Calculations on delafossite ScCuO2 in R-3m with r²SCAN+D3(BJ) yield a lowest ω_opt(Γ) (< 0 if imaginary) of 137.6 cm⁻¹, an average high-frequency dielectric constant of 5.537, a n_avg (long-wavelength limit, mean over directions) of 2.353 and a linear birefringence (e-ray index minus o-ray index) of -0.193.

With GGA-PBEsol, we obtain for hexagonal TiNbAlC in P-6m2 a lattice parameter a of 3.052 Å, a unit-cell parameter c of 13.80 Å, a theoretical density of 5.364 g/cm³, a mean NN distance of 2.303 Å, a minimum distance from Al to its nearest neighbors of 2.856 Å and a longest Al–X distance (X = first-shell neighbor) of 3.052 Å.

Calculations on rhombohedral zinc germanium nitride (ZnGeN2) in R3m (-1% [0001] uniaxial strain) with GGA-PBEsol yield an E(ε) − E(0) of 1.076 meV/atom and a uniaxial stress (tension positive) of -2.864 GPa.

Calculations on monoclinic TiIr2NiSi4 in Pm with LDA (remark: doubtful: it includes the strain energy of another functional's geometry) yield a formation enthalpy of -0.44 eV/atom.

Calculations on monoclinic MnPtS4 in P2/m with rev-vdW-DF2 yield a formation enthalpy of -0.55 eV/atom.

With PET-OMAD-S (machine-learned potential), we obtain for orthorhombic PtPdGe2 in Pmc2_1 a formation enthalpy of -0.52 eV/atom.

With revPBE, we obtain for elpasolite CLYC a calculated Eg (direct) of 5.030 eV. Experimentally, it has a band gap of 7.5 eV (estimate from optical spectroscopy).

With revPBE, we obtain for tetragonal Sc2Ru3Ni3C2 in P-4m2 a D(E) averaged from about 0.2 eV below to about 0.2 eV above EF of 0.656 states/eV per atom.

Calculations on YSc2InN4 in I4/mmm with SevenNet-l3i5 (machine-learned potential) yield a Voigt–Reuss–Hill shear modulus of 99.07 GPa, a VRH Young's modulus of 250.2 GPa, a single-crystal elastic constant C11 of 292.4 GPa, a single-crystal elastic constant C12 of 99.74 GPa, a single-crystal elastic constant C13 of 122.3 GPa and a single-crystal elastic constant C33 of 310.5 GPa.

With GGA-PBE, we obtain for rhombohedral Sr3EuSi8 in R32 a formation enthalpy of -0.38 eV/atom.

Calculations on tetragonal NiAgCu2 in P4mm with EAM (force field) yield a lowest ω_opt(Γ) (< 0 if imaginary) of 91.19 cm⁻¹.

With GGA-PBEsol, we obtain for monoclinic Ga2AlSbAs2 in Cm an average volume per atom of 24.7 Å3/atom.

With BLYP, we obtain for orthorhombic Hf3SiO8 in Pmm2 (at the lattice parameters of Hf3TiO8) an effective mass of electrons of 0.52 m_0.

Calculations on an ultrathin sheet of FeGaO2Br2 with LDA yield a net magnetization of 0.00 Bohr magnetons per atom.

With MACE-MPA-0 (machine-learned potential), we obtain for TiVO4 in I-4m2 (-1.5% biaxial strain in the (001) plane) an average volume per atom of 11.6 Å3/atom.

With GGA-PBE, we obtain for rhombohedral manganese titanate (MnTiO3) in R3c a highest spin magnetic moment among all atomic sites of 4.173 μB. Experiment gives it an ordered moment of 3.9 μB (for Mn, 2 K, neutron diffraction).

Calculations on tetragonal Sr2TiMoO6 in I4/m (-3% [100] uniaxial strain) with GGA-PBE yield a unit-cell parameter c of 8.007 Å, a theoretical density of 5.576 g/cm³, a mean NN distance of 2.123 Å, a minimum distance from Sr to its nearest neighbors of 2.710 Å, a longest Sr–X distance (X = first-shell neighbor) of 2.905 Å and a strain averaged over the two transverse directions of 0.842 %.

Calculations on CuInGeS4 in I-4 (+1.2% biaxial strain in the (001) plane) with GGA-PBE yield a lattice strain Δd/d0 of the (001) planes of -1.373 %.

With GGA-PBE, we obtain for Pt2PdNiSi4 in Pm a formation enthalpy of -0.59 eV/atom.

Calculations on Ge3Si7 in R3m (+1.5% biaxial strain in the (0001) plane) with Tersoff (force field) yield an E(ε) − E(0) of 5.879 meV/atom and a mean biaxial stress (tension positive) of 2.962 GPa.

With GGA-PBE, we obtain for rhombohedral MgY4ScRu2 in R-3m an average volume per atom of 22.8 Å3/atom.

With r²SCAN, we obtain for LaBiAl2O6 in P-3m1 (on the lattice of LaYAl2O6) a calculated Eg (direct) of 3.130 eV.

With LDA, we obtain for 2H-gallium arsenide ((0001)-plane biaxial strain: +1.2%) an E(ε) − E(0) of 3.478 meV/atom and a mean biaxial stress (tension positive) of 2.023 GPa.

Calculations on tetragonal Al5InN6 in P4/mmm with GGA-PBE yield a calculated Eg (direct) of 3.501 eV.